Computed values

Task: estimate the HSE06 result for CdNbPt2 (P4/mmm).
Answer: mean atomic volume 16.5 Å³/atom

Task: estimate the r2SCAN+D3(BJ)-ATM result for InTaO4 (Cmmm) (+3% shear strain between [010] and [100]) (remark: without LO-TO splitting).
Answer: ω_max(Γ) 816 cm^-1
Measurements on unstrained InTaO4 (P2/c) find a highest zone-centre phonon of 829 cm⁻¹ (powder, Raman scattering).

Task: estimate the PBEsol result for BaSrHf2O6 (Imm2).
Answer: heat of formation -3.42 eV per atom

Task: estimate the LDA result for B3NP2 (Imm2) (-3% strain applied along the [010] axis).
Answer: strain energy E_s 13.69 meV per atom and uniaxial stress (tension positive) -15.85 GPa